Compound & Symmetry & Case & observed & Method & Result \\
\hline
stibiocolumbite (NbSbO$_4$) & - & - & band gap 3.1 eV (powder, diffuse reflectance) & HSE & theoretical band gap 3.73 eV \\
Fe$_2$Ge$_3$O$_8$ & #186 & - & - & HSE & E$_{form}$ -1.64 eV per atom \\
B2 GdRh & - & - & GdRh (phase not stated): saturation moment per atom 3.3 μB (4.2 K) & r²SCAN & highest magnetic moment on any atom 7.08 μB; magnetic polarization J 1.98 T; spin polarization ratio at the Fermi energy (absolute value) 1 %; FM stabilisation energy against the most favourable competing order 12 meV per magnetic atom \\
Mg$_2$TeSe & #160 & - & - & HSE & theoretical minimum direct energy gap 2.63 eV \\
ZnGa$_7$Al$_8$Sb$_{16}$ & #1 & - & - & HSEsol & theoretical band gap 0.00 eV \\
La$_2$Pt$_6$Al & #166 & - & - & r²SCAN & mean specific surface energy of the Wulff polyhedron 1.417 J m⁻²; largest {hkl} Wulff area fraction 27 %; flatness of the Wulff construction 1; elongation of the equilibrium crystal shape 1.04; equilibrium morphology sphericity 0.97; formation energy at a particle size of 5 nm -0.848 eV per atom \\
Ti$_3$Zn$_3$N & #227 & - & - & r²SCAN & E$_{form}$ -0.81 eV per atom \\
K$_2$Pb$_2$Te$_3$ & #62 & neutral Te vacancy defect, Te-rich limit & - & r2SCAN+rVV10 & defect formation enthalpy ΔH$_f$ 1.99 eV \\